| crystal | space group | expt. | theory | result |
|---|---|---|---|---|
| ordered In0.75Ga0.25N | P63mc | - | r²SCAN+rVV10 | formation energy -0.27 eV/atom |
| CrCoB8 | P2/m | - | DFT-r2SCAN | computed electronic band gap 0.00 eV |
| alpha-Zn3V2O8 | - | band gap 2.96 eV (powder, UV-vis absorption edge with integrating sphere) | evGW0 | computed electronic band gap 5.25 eV |
| KCuSi4O9 | C2/m | - | DFT-PBEsol | mean atomic volume 16.2 Å3/atom |